Compound  Space group  Case  expt.  Functional  Remark  Result
tetragonal gallium niobate  #82  uniaxial strain ε = +2% along [110]  unstrained GaNbO4 (C2): volume 12.59 Å³/atom (diffraction)  r²SCAN  -  cell volume per atom 25.0 Å³ per atom
rhombohedral Ca₂IP  #166  -  -  GGA-PBEsol  without LO-TO splitting  top zone-centre optical mode 255 cm⁻¹